compound	symmetry	case	observed	theory	remark	result
ordered ZnSn₀.₅Ge₀.₅S₃	R3, #146	-	-	PBE	-	formation energy -0.33 eV atom⁻¹
CaF2-type CoSi₂	-	Ge dopant on a Si site, with 12.5% germanium	-	PBE	doubtful: the k-mesh, or the interpolation on it, may be too coarse	N(E) within ~0.4 eV of EF 0.363 states/eV per atom
InSbNi₂O₆	R3, #146	-	a = 5.217, c = 14.017 Å (trigonal corundum-related Ni3TeO6 type, 295 K, hexagonal setting, X-ray powder diffraction)	PBEsol	-	unit-cell parameter a 5.204 angstrom; length of lattice vector c 13.98 angstrom
SiO2	Cc	(010) surface, 8.8 Å film	SiO2 (phase not stated): mean surface energy = 0.287 J/m²	PBE+D3(BJ)	doubtful: it includes the strain energy of another functional's geometry	E_surf 1.78 J m-2
TiTaO4	I-4m2	(100) surface, 7.9 Å film	-	PBE	-	work function 3.59 eV
As2Te3	C2/m	neutral Te interstitial, 30-atom cell, Te-rich	-	PET-OMat-S (machine-learned potential)	doubtful: it includes the strain energy of another functional's geometry	defect formation enthalpy ΔHf 3.03 eV
rhombohedral Sb	R3̄m, #166	+1.5% biaxial strain in the (0001) plane	unstrained Sb (grey, rhombohedral, R-3m): a = 4.308 Å	PBEsol	-	unit-cell parameter a 4.389 angstrom; length of lattice vector c 10.86 angstrom
LiAlPI	R3m, #160	-	-	LDA	-	unit-cell parameter a 4.184 angstrom; length of lattice vector c 19.41 angstrom
r-BN	R3m, #160	2D sheet, 1L	-	LDA	-	electron band mass 0.92 mₑ
ordered Cd₀.₅Zn₀.₅S₀.₅Se₀.₅	R3m, #160	(112̄0) slab, film thickness 8.2 Å	Cd0.5Zn0.5S0.5Se0.5 (wurtzite, P63mc): band gap = 2.45 eV (film, 300 K, optical transmission)	HSE06@PBE	-	calculated E_gap 2.55 eV
PtNiSi₂	Pmn2₁, #31	(100) slab, film thickness 10.5 Å	-	MACE-MPA-0 (machine-learned potential)	-	E_surf 1.63 J m-2
V2Mn	P-3m1	(0001) surface, 13.0 Å film	-	LDA (VWN)	doubtful	N(E) within ~0.2 eV of EF 0.992 states/eV per atom
InAuS₃	Cc, #9	-	-	PBE	doubtful: it includes the strain energy of another functional's geometry	formation energy -0.22 eV atom⁻¹
ordered W₀.₂₅Mo₀.₇₅S₀.₅Se₁.₅	P3m1, #156	neutral missing Se atom (site 4 of 6), 36-atom supercell, elemental reference states	-	optB86b-vdW	doubtful: it includes the strain energy of another functional's geometry	defect formation enthalpy ΔHf 2.73 eV
TiO2	P6222	-	TiO2 (tetragonal): band gap = 3.05 eV	GW (G0W0 from PBE)	-	calculated E_gap 5.50 eV
Zn₃SSe₂	P3m1, #156	(112̄0) slab, film thickness 8.0 Å	-	PBE	-	ionization energy 5.83 eV
Ta2W	P4/mmm	(110) surface, 9.2 Å film	-	PBE	doubtful	N(E) within ~0.2 eV of EF 0.959 states/eV per atom
CaFCl	P3m1, #156	-	-	GLLB-SC	-	reciprocal of the direction-averaged inverse hole effective mass 2.801 mₑ
TeO₂	P2₁2₁2₁, #19	(010) slab, film thickness 7.4 Å	-	PBEsol	-	ionization energy 5.74 eV
Cu₃Sn	P6₃/mmc, #194	(0001) slab, film thickness 8.5 Å	-	rSCAN	doubtful	work function 4.65 eV
InScZnO₄	R3m, #160	(112̄0) slab, film thickness 8.5 Å	-	PW91	-	E_vac − E_CBM 3.30 eV
MoS₂	-	P dopant on a S site in a sheet, sublattice concentration 1/24	-	PBEsol	-	calculated maximum bandgap in the neighbourhood of the Fermi energy 1.760 eV; calculated gap between the highest occupied and lowest unoccupied levels 0.000 eV
Al3P2As	P3m1	-	-	SevenNet-l3i5 (machine-learned potential)	-	formation energy -0.60 eV atom⁻¹
Ca₄SnPbO₈	P2/m, #10	-	-	PBEsol	-	electron band mass 0.41 mₑ
ordered Sn₀.₅Si₁.₅GeC	P3m1, #156	(112̄0) slab, film thickness 9.1 Å	-	PBE	-	average nearest-neighbor distance 2.034 angstrom; distance between the top and bottom atomic planes of the slab 8.587 angstrom; closest atom–atom distance 1.797 angstrom
MoNiSi	F4̄3m, #216	Co dopant on a Ni site, with 12.5% cobalt	-	PBE	-	unit-cell parameter a 5.596 angstrom; mean dopant-site bond length (CN = 8) 2.408 angstrom; change in cell volume per atom -0.351 %
MgZn3O4	P3m1	neutral H interstitial, 32-atom cell, from the pure elements	-	PBE+D4	doubtful: it includes the strain energy of another functional's geometry	defect formation enthalpy ΔHf 1.54 eV
YPb₃	Pm3̄m, #221	(111) slab, film thickness 11.3 Å	-	PBE	-	E_surf 0.40 J m-2
L12 Ni₃Fe	-	-	-	PBE	doubtful	average Fermi velocity 3.165 10⁵ m/s
orthorhombic Sb₂Se₃	Pnma, #62	2D sheet, 2-layer-thick film	Sb2Se3 (Pnma): electron affinity = 4.15 eV	LDA	-	E_vac − E_CBM 4.72 eV
AuIn4	Ccce	(110) surface, 8.6 Å film	-	PBE	-	E_surf 0.45 J m-2
HfNb₃N₄	Imm2, #44	(100) slab, film thickness 4.5 Å	-	PBE	-	N(E) within ~0.2 eV of EF 0.693 states/eV per atom